Formula & Symmetry & System & Method & Remark & Result & measured \\
\hline
CsIF (110) surface & I4/mmm & film thickness 9.3 Å & mBEEF & - & ionisation energy 5.78 eV & - \\
PdSe$_{6}$Br$_{2}$ & P$\bar{1}$ & tellurium on the bromine site (TeBr), substituted fraction x = 1/6 & HSE06+D3(BJ) & doubtful: it includes the strain energy of another functional's geometry & substitution energy E$_{sub}$ 1.34 eV & - \\
CaPtSi (010) surface & Pnma & film thickness 4.3 Å & r²SCAN+SOC & - & vacuum work function 2.75 eV & - \\
Sr$_{2}$Ir$_{2}$CuSi$_{3}$ (010) surface & Amm2 & film thickness 8.4 Å & DFT (PBEsol) & - & N(E) within ~0.2 eV of E$_{F}$ 0.661 states/eV per atom & - \\
Ti$_{2}$CuAl$_{4}$ & R3m & - & PET-MAD-S 1.6 (machine-learned potential) & - & lowest Γ-point phonon frequency excluding acoustic modes (imaginary reported as negative) 53.65 cm-1 & - \\
Ga$_{2}$S$_{2}$Te & R$\bar{3}$m & ultrathin sheet, 1L nanosheet & HSE06+D3(BJ) & doubtful: it includes the strain energy of another functional's geometry & E$_{f}$ -0.47 eV/atom & - \\
L12 MnPd$_{3}$ (111) surface & Pm$\bar{3}$m & film thickness 8.9 Å & DFT (PBEsol) & doubtful & N(E) within ~0.2 eV of E$_{F}$ 0.932 states/eV per atom; degree of spin polarisation around E$_{F}$ -19.46 % & - \\
TiCo3Al2 & Cmmm & - & DFT (PBEsol) & - & lowest Γ-point phonon frequency excluding acoustic modes (imaginary reported as negative) 153.3 cm-1 & - \\
Cd3Zn2SeTe4 & I-4m2 & - & BEEF-vdW & - & conduction-band effective mass 0.07 m₀ & - \\
mercuric oxide & C2/c & silver on the mercury site (AgHg), substituted fraction x = 1/18 & HSEsol & - & calculated largest gap near E$_{F}$ 1.535 eV; calculated HOMO-LUMO gap 1.535 eV; net spin magnetization integrated over the cell 1 Bohr magnetons; maximum site-projected spin moment 0.456 Bohr magnetons & undoped HgO (Pnma): band gap = 1.9 eV (powder) \\
ScTi$_{3}$ (001) surface & Cmcm & film thickness 7.0 Å & TM & - & N(E) within ~0.2 eV of E$_{F}$ 1.865 states/eV per atom & - \\
Y$_{6}$AlTe$_{2}$ & P$\bar{6}$2m & neutral native tellurium interstitial ($\mathrm{Te_{i}}$), periodic cell with 27 atoms & vdW-DF3-opt1 & - & N(E) within ~0.4 eV of E$_{F}$ 0.948 states/eV per atom & - \\
Sr2AgBi & Fm-3m & (110) surface, 14.0 Å film & DFT (PBEsol) & doubtful & vacuum work function 2.97 eV & - \\
TlSbO$_{4}$ (100) surface & Cmmm & film thickness 6.9 Å & TM & - & calculated VBM–CBM gap 0.00 eV & - \\
Ga5P2Sb3 & R3m & (11-20) surface, 6.2 Å film & HSE06 hybrid DFT & - & calculated minimum vertical band gap 0.903 eV & GaP0.40Sb0.60 (alloy, zinc blende, F-43m): band gap = 1.04 eV (film, 300 K, spectroscopic ellipsometry) \\
NiPt$_{2}$AgCu$_{4}$ & Pmm2 & - & DFT-LDA & doubtful: it includes the strain energy of another functional's geometry & mixing enthalpy with respect to Pmm2 Ni$_{3}$AgCu$_{4}$ and Pmm2 Pt$_{3}$AgCu$_{4}$ -9.512 meV/atom & - \\
Cd$_{4}$MnS$_{4}$Se (100) surface & I$\bar{4}$ & film thickness 4.6 Å & HSE06 hybrid DFT & - & ionisation energy 6.50 eV & - \\
NiAuSn$_{2}$ (001) surface & Pmmn & film thickness 9.0 Å & DFT (PBEsol) & - & N(E) within ~0.2 eV of E$_{F}$ 0.576 states/eV per atom & - \\
ZnTe & R-3m & sheet, 2 layers & rSCAN & - & ionisation energy 5.37 eV & ZnTe (cubic): ionisation energy = 5.76 eV (298 K, photoelectric threshold) \\
Li$_{2}$CaAg$_{2}$P$_{2}$ (10$\bar{1}$1) surface & R$\bar{3}$m & film thickness 10.9 Å & r2SCAN meta-GGA & - & electron affinity 3.07 eV & - \\
HfNi$_{4}$Al$_{3}$ & R$\bar{3}$m & lead on the aluminum site (PbAl) (8-fold site), substituted fraction x = 1/12 & r²SCAN+rVV10+SOC & - & substitution energy E$_{sub}$ 2.75 eV & - \\
TiWCrCo$_{5}$ & Amm2 & - & r2SCAN meta-GGA & doubtful & magnetic moment 0.26 μB per atom & - \\
BaMnP & P4/nmm & - & BEEF-vdW & - & N(E) within ~0.4 eV of E$_{F}$ 0.732 states/eV per atom; degree of spin polarisation around E$_{F}$ -24.05 %; maximum site-projected spin moment 1.579 Bohr magnetons & - \\
CuAl6 & I4/mmm & (101) surface, 8.4 Å film & TM & - & vacuum work function 3.90 eV & - \\